Sr<sub>3</sub>W<sub>2</sub>O<sub>9</sub> [R-3m]; GGA-PBEsol; Voigt–Reuss–Hill shear modulus 66.07 GPa; Hill-averaged Young's modulus 167.9 GPa; C<sub>11</sub> 239.2 GPa; C<sub>12</sub> 77.87 GPa; C<sub>13</sub> 69.36 GPa
LiCoNiGe [F-43m]; RPA@r²SCAN; mixing energy relative to LiCo<sub>2</sub>Ge and LiNi<sub>2</sub>Ge in the Fm-3m structure -2.780 meV per atom
Mo<sub>2</sub>TiSi<sub>3</sub> [Amm2], -1.5% uniaxial strain along [010]; HSE; DOS within ~0.2 eV of E<sub>F</sub> 0.085 states/eV per atom; energy relative to the unstrained structure 3.414 meV per atom; applied uniaxial stress (σ > 0 for tension) -5.238 GPa
RbNaAl2Si2 [P4mm]; r²SCAN; formation energy -0.12 eV/atom
Mg<sub>2</sub>CdZnTe<sub>4</sub> [R3m]; LDA; DOS within ~0.2 eV of E<sub>F</sub> 0.368 states/eV per atom
Sb<sub>2</sub>Se<sub>2</sub>S [C2/m]; rVV10; volume 27.1 Å³ per atom
WMoRu<sub>3</sub>Rh<sub>3</sub> [Amm2]; HSE; DOS within ~0.2 eV of E<sub>F</sub> 0.374 states/eV per atom
Fe<sub>3</sub>Rh [Pm-3m]; HSE (remark: not the ground state); lowest optical phonon frequency at Γ (imaginary shown as negative) 123.1 1/cm
CuHg<sub>2</sub>GaS<sub>4</sub> [I-4]; TPSSh; theoretical energy band gap 0.66 eV
Pb4Ge3Sn [P3m1]; LDA; DOS within ~0.2 eV of E<sub>F</sub> 0.285 states/eV per atom; Voigt–Reuss–Hill shear modulus 18.55 GPa; Hill-averaged Young's modulus 48.77 GPa; C<sub>11</sub> 67.28 GPa; C<sub>12</sub> 34.39 GPa; C<sub>13</sub> 27.55 GPa
Ni<sub>3</sub>Sn [I4/mmm], -2% biaxial strain in the (110) plane; r²SCAN; volume 12.4 Å³ per atom; vs experiment: unstrained Ni3Sn (Fm-3m): volume 13.37 Å³/atom (diffraction)
HfTiTa<sub>2</sub>Ge<sub>2</sub> [P4mm]; GGA-PBEsol; DOS within ~0.4 eV of E<sub>F</sub> 0.490 states/eV per atom; maximum phonon frequency at Γ (simulation cell) 260.6 1/cm; mixing energy relative to HfTaGe and TiTaGe in the P4/nmm structure 10.12 meV per atom